rocksalt InSe by rSCAN -> volume 25.2 Å³/atom
Co$_{2}$CuPtNi$_{2}$Si$_{6}$ (space group Pc, no. 7), 2/2 superlattice by PET-OMat-S (machine-learned potential) -> volume 13.5 Å³/atom
Rh$_{6}$CoNi (space group P4/mmm, no. 123), 1/1 superlattice by r2SCAN meta-GGA -> total magnetic moment per atom 0.34 μ_B/atom
V$_{4}$InGaC$_{2}$ (space group P$\bar{6}$m2, no. 187), 1/1 superlattice by r2SCAN meta-GGA -> volume 12.5 Å³/atom
Ni$_{2}$GaSnAl (space group P2/c, no. 13), 2/2 superlattice by PET-OMat-S (machine-learned potential) -> volume 15.4 Å³/atom
Sc3BiSeS (space group Pmmn), 2 + 2 superlattice by DFT (PBEsol) -> ΔH$_{f}$ -1.39 eV/atom
Ti$_{3}$Al (space group P6$_{3}$/mmc, no. 194) by DFT-LDA (remark: doubtful: it includes the strain energy of another functional's geometry) -> ΔH$_{f}$ -0.27 eV/atom [lab value: formation enthalpy -96 kJ/mol]
Rb$_{2}$CuAuC$_{4}$ (space group P4/mmm, no. 123), 1/1 superlattice by PBEsol+D3 -> ΔH$_{f}$ 0.45 eV/atom
Mg$_{4}$Ta$_{2}$Pd$_{3}$Pt$_{3}$ (space group P4/mmm, no. 123), 1/1 superlattice by r2SCAN+SOC -> N(E) within ~0.4 eV of E$_{F}$ 0.426 states/eV per atom
Ca$_{2}$Pt$_{2}$Zn (space group Immm, no. 71) by r2SCAN+SOC (remark: doubtful: it includes the strain energy of another functional's geometry) -> ΔH$_{f}$ -0.92 eV/atom
MgAl2Se4 (space group P-42m) by TM (remark: doubtful) -> m$_{h}$* (harmonic average over directions) 0.908 m₀
HfNbSi$_{2}$C$_{4}$ (space group Pm, no. 6), 2/2 superlattice by DFT (PBEsol) -> volume 12.1 Å³/atom
tetragonal Pt$_{2}$Si by RPA@r2SCAN -> ΔH$_{f}$ -0.66 eV/atom [lab value: formation enthalpy -190 kJ/mol, or -0.64 eV/atom (298.15 K, calorimetry)]
Zn4S2SeTe (space group P-4m2) by DFT (PBEsol) -> ΔH$_{f}$ -0.63 eV/atom
Ga$_{4}$Se$_{4}$TeS (space group Imm2, no. 44), 1/1 superlattice by DFT-LDA -> m$_{h}$* (harmonic average over directions) 0.424 m₀
Ag$_{4}$Au$_{2}$InSn (space group P3m1, no. 156), 1/1 superlattice by PET-OMAD-S (machine-learned potential) -> incompressibility 97 GPa